CH7P7Se4 (Pc)
functional: r2SCAN+D3(BJ)
calculated density: 2.604 g/cm^3
mean NN distance: 1.681 Å
length of lattice vector a: 4.208 Å
b: 8.503 Å
c-axis lattice parameter: 20.11 Å
conventional unit-cell parameter β: 102.0 degrees

VCrMnGe (F-43m), -2.4% uniaxial strain along [110]
functional: DFT (PBEsol)
remark: doubtful
calculated density: 8.079 g/cm^3
mean NN distance: 2.464 Å
minimum distance from Cr to its nearest neighbors: 2.467 Å
distance from chromium to the furthest atom in its first coordination sphere: 2.508 Å
mean lateral strain ε$_{lat}$: 0.801 %

trigonal InB$_5$PSb$_5$ (P3m1)
functional: r2SCAN meta-GGA
calculated density: 5.641 g/cm^3
mean NN distance: 2.243 Å
length of lattice vector a: 3.565 Å
c-axis lattice parameter: 21.62 Å
⟨d$_{NN}$⟩ (B site, 4-fold coordination): 2.207 Å

USbTe (P4/nmm)
functional: DFT (PBEsol)
calculated density: 10.17 g/cm^3
mean NN distance: 3.074 Å
length of lattice vector a: 4.247 Å
c-axis lattice parameter: 8.825 Å
⟨d$_{NN}$⟩ (Te site, 5-fold coordination): 3.125 Å
lab value: a = 4.321, c = 9.063 Å (tetragonal P4/nmm, quoted experimental lattice constant)

trigonal Sn$_2$Ta$_2$SSe$_7$ (P3m1)
functional: r2SCAN+D3(BJ)
calculated density: 6.875 g/cm^3
mean NN distance: 2.627 Å
length of lattice vector a: 3.648 Å
c-axis lattice parameter: 24.82 Å
⟨d$_{NN}$⟩ (Sn site, 6-fold coordination): 2.665 Å

tetragonal intermetallic Hf$_5$Ir$_4$Co (P4/mmm)
functional: DFT (PBEsol)
remark: not the ground state
calculated density: 16.99 g/cm^3
mean NN distance: 2.792 Å
length of lattice vector a: 3.300 Å
c-axis lattice parameter: 15.44 Å
average distance from the Ir site to its first coordination shell: 2.920 Å

orthorhombic TaW$_2$SiGe (Pmc2$_1$)
functional: r2SCAN meta-GGA
calculated density: 14.06 g/cm^3
mean NN distance: 2.550 Å
length of lattice vector a: 3.259 Å
b: 13.91 Å
c-axis lattice parameter: 6.768 Å
⟨d$_{NN}$⟩ (W site, 6-fold coordination): 2.599 Å

rhombohedral gold tantalum chloride (AuTaCl$_6$) (R-3)
functional: r2SCAN meta-GGA
calculated density: 4.976 g/cm^3
mean NN distance: 2.408 Å
length of lattice vector a: 6.280 Å
c-axis lattice parameter: 17.31 Å
average distance from the Cl site to its first coordination shell: 2.364 Å

rhombohedral zirconium indium boride (Zr$_2$InB) (R-3m)
functional: r2SCAN meta-GGA
calculated density: 6.508 g/cm^3
mean NN distance: 2.586 Å
length of lattice vector a: 3.453 Å
c-axis lattice parameter: 22.84 Å
⟨d$_{NN}$⟩ (In site, 6-fold coordination): 3.203 Å

trigonal InGeP (P3m1)
functional: r2SCAN meta-GGA
remark: doubtful
calculated density: 5.732 g/cm^3
smallest separation between any indium atom and another atom: 2.862 Å

trigonal hafnium tantalum niobium nitride (HfTaNbN$_3$) (P3m1)
functional: r2SCAN meta-GGA
calculated density: 12.48 g/cm^3
mean NN distance: 2.205 Å
length of lattice vector a: 3.136 Å
c-axis lattice parameter: 7.724 Å
⟨d$_{NN}$⟩ (Hf site, 6-fold coordination): 2.220 Å

tetragonal strontium tungsten oxide (SrWO$_4$) (I4$_1$/amd)
functional: HSE06 hybrid DFT
calculated density: 5.420 g/cm^3
mean NN distance: 1.905 Å
length of lattice vector a: 7.718 Å
c-axis lattice parameter: 6.901 Å
⟨d$_{NN}$⟩ (Sr site, 8-fold coordination): 2.640 Å
lab value: SrWO4 (tetragonal, I41/a): density = 6.372 g/cm³ (X-ray)

Ag2FeSe2O6 (R-3m)
functional: DFT (PBEsol)
remark: not the ground state
calculated density: 6.091 g/cm^3
mean NN distance: 1.898 Å
length of lattice vector a: 5.563 Å
c-axis lattice parameter: 16.04 Å
⟨d$_{NN}$⟩ (Ag site, 3-fold coordination): 2.496 Å

monoclinic Sn$_2$H$_2$Cl$_4$ (P2$_1$/c)
functional: r2SCAN+D3(BJ)
calculated density: 3.137 g/cm^3
mean NN distance: 2.021 Å
length of lattice vector a: 7.566 Å
b: 6.233 Å
c-axis lattice parameter: 8.937 Å
conventional unit-cell parameter β: 106.7 degrees

Sc6ZnSe2 (P-62m)
functional: r2SCAN meta-GGA
calculated density: 4.482 g/cm^3
mean NN distance: 2.812 Å
length of lattice vector a: 7.512 Å
c-axis lattice parameter: 3.738 Å
⟨d$_{NN}$⟩ (Se site, 9-fold coordination): 2.913 Å

hexagonal aluminum oxide (Al$_3$O) (P6$_3$22)
functional: r2SCAN meta-GGA
calculated density: 3.056 g/cm^3
mean NN distance: 2.103 Å
length of lattice vector a: 5.154 Å
c-axis lattice parameter: 4.579 Å
⟨d$_{NN}$⟩ (Al site, 2-fold coordination): 2.103 Å

Si2SSe3 (C2/m), C2/m order with 0% unlike pairs
functional: HSE06+D3
calculated density: 3.104 g/cm^3
mean NN distance: 2.225 Å
length of lattice vector a: 11.90 Å
b: 5.768 Å
c-axis lattice parameter: 11.92 Å
conventional unit-cell parameter β: 121.7 degrees

tetragonal intermetallic NaBeBi (P4/nmm)
functional: HSE06 hybrid DFT
calculated density: 5.854 g/cm^3
mean NN distance: 2.824 Å
length of lattice vector a: 4.294 Å
c-axis lattice parameter: 7.416 Å
⟨d$_{NN}$⟩ (Bi site, 4-fold coordination): 2.636 Å

rhombohedral lead tin zinc selenide (PbSnZn$_2$Se$_4$) (R3m)
functional: DFT (PBEsol)
calculated density: 7.117 g/cm^3
mean NN distance: 2.781 Å
length of lattice vector a: 3.967 Å
c-axis lattice parameter: 39.68 Å
⟨d$_{NN}$⟩ (Se site, 6-fold coordination): 2.831 Å

trigonal Ga$_2$Al$_4$As$_3$Bi$_3$ (P3m1)
functional: r2SCAN meta-GGA
calculated density: 5.567 g/cm^3
mean NN distance: 2.557 Å
length of lattice vector a: 4.255 Å
c-axis lattice parameter: 20.91 Å
⟨d$_{NN}$⟩ (Bi site, 4-fold coordination): 2.689 Å

PdAg2CuIn2 (P3m1)
functional: r2SCAN meta-GGA
calculated density: 9.860 g/cm^3
mean NN distance: 2.774 Å
length of lattice vector a: 4.587 Å
c-axis lattice parameter: 5.687 Å
⟨d$_{NN}$⟩ (Pd site, 14-fold coordination): 2.998 Å

orthorhombic intermetallic PtIr$_5$Al$_6$ (Cmmm)
functional: r2SCAN meta-GGA
calculated density: 13.38 g/cm^3
mean NN distance: 2.598 Å
length of lattice vector a: 4.125 Å
b: 12.38 Å
c-axis lattice parameter: 6.407 Å
⟨d$_{NN}$⟩ (Ir site, 8-fold coordination): 2.607 Å

monoclinic CoTeCl (C2/m)
functional: r2SCAN+rVV10
calculated density: 5.737 g/cm^3
mean NN distance: 2.399 Å
length of lattice vector a: 13.07 Å
b: 3.503 Å
c-axis lattice parameter: 6.283 Å
conventional unit-cell parameter β: 116.7 degrees

tetragonal gadolinium gold germanide (GdAu$_2$Ge$_2$) (I4/mmm)
functional: DFT (PBEsol)
calculated density: 11.84 g/cm^3
mean NN distance: 2.649 Å
length of lattice vector a: 4.330 Å
c-axis lattice parameter: 10.42 Å
⟨d$_{NN}$⟩ (Au site, 4-fold coordination): 2.582 Å